Simulation summary

We ran DFT-PBEsol on MgZn2O3 (No. 44) and found that its static relative permittivity is 8.2.

We ran CHGNet 0.3.0 (machine-learned potential) on La2RuAlO6 (P4/mmm) and found that its lowest optical-branch frequency at the BZ center (negative for an imaginary mode) is -240.8 cm^-1.

We ran PBE+D3 on CuAu-ordered Ga2PAs (P-4m2) and found that its conduction-band effective mass is 0.06 m₀.

Experiment gives unstrained AlN (2H, P63mc) a band gap of 6.2 eV (300 K). When wurtzite AlN (P63mc) (+1% biaxial strain in the (0001) plane) is calculated with GW (G₀W₀@PBE), the computed minimum vertical band gap is 5.418 eV.

We ran PET-OMAD-S (machine-learned potential) on AlGa2P2As (No. 119) and found that its Voigt–Reuss–Hill shear modulus is 42.24 GPa, its Hill-averaged Young's modulus is 106.7 GPa, its C11 is 139.6 GPa, its C12 is 29.60 GPa, its C13 is 55.99 GPa and its C33 is 111.3 GPa.

When TaWN2 (No. 123) (fixed TaNbN2 cell) is calculated with DFT-r2SCAN, the mean NN distance is 2.203 Å and the W-site bond length averaged over the 6 nearest neighbours is 2.204 Å.

When RuCuAl2 (No. 67) (uniaxial [100] strain of -1.2%) is calculated with WC, the density of states within about 0.2 eV of the Fermi energy is 0.462 states/eV per atom.

We ran SevenNet-0 (machine-learned potential) on AgCu2Sn (No. 216) and found that its C11 is 78.45 GPa, its C12 is 112.7 GPa and its C44 is 3.97 GPa.

Measurements on PbSe (Fm-3m) find a volume of 28.71 Å³/atom (diffraction). We ran vdW-DF-cx on PbSe (No. 194) and found that its mean atomic volume is 29.7 Å³/atom.

When NaBrF2 (R-3m) is calculated with MS2 (remark: doubtful: it includes the strain energy of another functional's geometry), the heat of formation is -1.54 eV atom⁻¹.

We ran DFT-PBE on Ge2SiN4 (No. 160) and found that its computed minimum vertical band gap is 1.908 eV.

We ran DFT-PBEsol on YScTa2O8 (No. 3) (+1.6% equibiaxial strain in (001), other strain components zero) and found that its mean NN distance is 1.977 Å, its shortest Ta–X distance (X in the first shell) is 1.901 Å and its longest center-to-vertex distance in the Ta coordination polyhedron is 2.183 Å.

When SrCaHfIrO6 (No. 82) (uniaxial [100] strain of +0.75%) is calculated with DFT-PBEsol, the cell parameter along the c axis is 8.034 Å, the mass density is 7.912 g cm⁻³, the mean NN distance is 2.101 Å, the shortest O–X distance (X in the first shell) is 1.988 Å, the longest center-to-vertex distance in the O coordination polyhedron is 2.047 Å and the mean transverse strain ε_trans is -0.241 %.

When Ce2NiSi3 (P-6m2) is calculated with DFT-PBEsol (remark: doubtful), the density of states within about 0.2 eV of the Fermi energy is 1.033 states/eV per atom.

In the lab, SiO2 (P6422) shows a volume of 13.23 Å³/atom (diffraction). We ran LAK on beta-quartz SiO2 and found that its mean atomic volume is 13.6 Å³/atom.

We ran PET-MAD-S 1.6 (machine-learned potential) on a sheet of ScSbSTe2 and found that its heat of formation is -0.91 eV atom⁻¹.

When NbAg (No. 129) ((001) in-plane biaxial strain of -1%) is calculated with DFT-PBEsol, the mean atomic volume is 17.2 Å³/atom.

When BiMn2VO7 (No. 8) (+2% equibiaxial strain in (001), other strain components zero) is calculated with DFT-PBE (remark: doubtful), the orientationally averaged effective hole mass (harmonic average) is 1.488 m₀.

We ran r2SCAN+D3(BJ) on Al8Se5S3 (No. 8) and found that its mean atomic volume is 23.7 Å³/atom.

Experimentally, Co2MnGa (Fm-3m) has a saturation moment per atom of 1.012 μB (L21 full Heusler (Cu2MnAl type), magnetometry). We ran DFT-PBE on Heusler Co2MnGa (Fm-3m) and found that its net magnetization is 1.03 μB per atom.

When calcite-type ZnCO3 (+1.5% [1-100] uniaxial strain, lateral dimensions fixed) is calculated with DFT-PBEsol, the strain energy is 1.389 meV per atom and the stress along the uniaxial loading direction (positive for tension) is 3.682 GPa.

We ran LAK on a sheet of NaBiCl4 (+1% biaxial strain in its plane) and found that its computed minimum vertical band gap is 3.620 eV.

When ZrSnSe4 (No. 115) is calculated with DFT (LDA), the density of states within about 0.2 eV of the Fermi energy is 0.218 states/eV per atom.

We ran DFT-PBEsol on Cs2PbSnCl6 (P4/m) (-3% uniaxial strain along [110], other dimensions held) and found that its conduction-band effective mass is 0.22 m₀.